formula, symmetry, system, functional, remark, result, measured
monoclinic AgTlS2, P2/c, (110) face, r2SCAN, -, surface energy 0.2 J/m2, -
monoclinic Ra2SiO4, C2/m, -, HSE06, -, calculated band gap 5.3 eV, -
trigonal InBiSe3, P3, spin polarization neglected, r2SCAN+rVV10, -, formation energy -0.5 eV/atom, -
cubic Re3N4, I-43d, (110) face, r2SCAN, -, surface energy 0.3 J/m2, -
hexagonal CoZr3Y3Sb2, P-62m, -, PBEsol, -, formation energy -0.6 eV/atom, -
triclinic C28H30O2N8Se8S4, P-1, (001) face, r2SCAN+rVV10, -, surface energy 0.2 J/m2, -
CaFe6O10, P-1, -, r2SCAN+U, -, shear modulus 54 GPa; Young's modulus 144 GPa, -
tetragonal Al8Fe4Ho, I4/mmm, -, r2SCAN, -, formation energy -0.4 eV/atom, -
hexagonal hafnium(IV) oxide, P-62m, spin polarization neglected, r2SCAN, -, formation energy -3.7 eV/atom, HfO2 (phase not stated): formation enthalpy = -1114 kJ/mol (298 K)
monoclinic V6Ti5Sc2Mg2N15, C2/m, -, r2SCAN, -, formation energy -1.6 eV/atom, -
FeCoSb2, P-3m1, -, r2SCAN, -, net magnetic moment 0.0 μB/atom, -
TaFe3, I-42d, -, r2SCAN, -, density 11.02 g/cm³; energy above competing phases 2 meV/atom; cohesive energy 5.55 eV/atom; states at Fermi level 0.69 per eV per atom, -
Y2Mn2Te5, C2/m, -, r2SCAN+rVV10, -, largest atomic moment 4.44 μB; magnetisation 0.00 T; lead of parallel spins over the best other order -31 meV per magnetic atom, -
tetragonal SnTl2GeTe4, I-42m, (110) face, r2SCAN, -, surface energy 0.1 J/m2, -
monoclinic Co2Te3, C2/m, -, r2SCAN+rVV10, -, volume 22 Å³/atom, -
VCrRu2, Fm-3m, "j: 0.6, double counting: fixed, bands: r2scan, kelvin: 600", r2SCAN+DMFT at 600 K with J = 0.6 eV and a fixed double counting, -, "magnetic ions' share of the states at the poorer edge of the gap by DMFT, taken as 0 if there is no gap or a wide band sets it 0.00 %", -
tetragonal Rh2NdGe2, I4/mmm, -, r2SCAN, 4f moments left out, net magnetic moment 0.0 μB/atom, "saturation moment per atom = 0.518 μB (in a saturating field, 4.2 K, extraction magnetometry)"
rhombohedral NbSiSe3, R-3, -, constrained RPA (on r2SCAN's bands without spin), -, Hund's coupling J in the frontier d bands by constrained RPA 0.24 eV; ratio of the cost of moving an electron between two ions to its orbitals' spread by hopping 0.65; ratio U/W of the frontier d bands by constrained RPA 0.81; repulsion U in the frontier d bands by constrained RPA 1.9 eV, -
trigonal Mg9SiSb2N2, P-3m1, -, r2SCAN+rVV10, -, formation energy -0.6 eV/atom, -
YAgTa2Te6, P-1, -, r2SCAN+rVV10, the magnetic order is undecided, largest atomic moment 0.16 μB; magnetisation 0.00 T; size of the spin polarisation at Fermi level 0.00 %; lead of parallel spins over the best other order 0.0 meV per magnetic atom, -
triclinic V2Fe3CoO10, P1, -, r2SCAN+U, -, formation energy -1.9 eV/atom, -
LaNiSb, F-43m, -, HSEsol, -, formation energy -1.0 eV/atom, -
cubic V2SiO4, Fd-3m, -, r2SCANh, -, calculated least direct gap 2.79 eV; density 4.66 g/cm³; energy above competing phases -46 meV/atom, -
orthorhombic CuNiV2Si2, Pmc21, -, r2SCAN, -, shear modulus 84 GPa; Young's modulus 213 GPa, -
orthorhombic PdRu3, Pmmn, -, r2SCAN, -, net magnetic moment 0.0 μB/atom, -
tetragonal IrRh4Zr, P4/mmm, -, r2SCAN, -, shear modulus 139 GPa; Young's modulus 354 GPa, -
orthorhombic Mn3SiO8, Immm, -, r2SCAN+U, -, bulk modulus 263 GPa, -
Ga6AlAs7, R3, -, r2SCAN, -, volume 23 Å³/atom, -
monoclinic H6B8O15, Pc, (010) face, r2SCAN+rVV10, -, surface energy 0.5 J/m2, -
K2Sn2Se3, Pmmn, (011) surface, r2SCAN+rVV10, perhaps lowered by a distortion, surface energy 0.2 J/m2, -
ThFe, Cmcm, "double counting: fixed, bands: r2scan, kelvin: 600", r2SCAN+DMFT at 600 K with a fixed double counting, -, "magnetic ions' share of the states at the poorer edge of the gap by DMFT, taken as 0 if there is no gap or a wide band sets it 0.00 %", -
monoclinic RuZr2O6, Pc, -, r2SCAN, -, net magnetic moment 0.0 μB/atom, -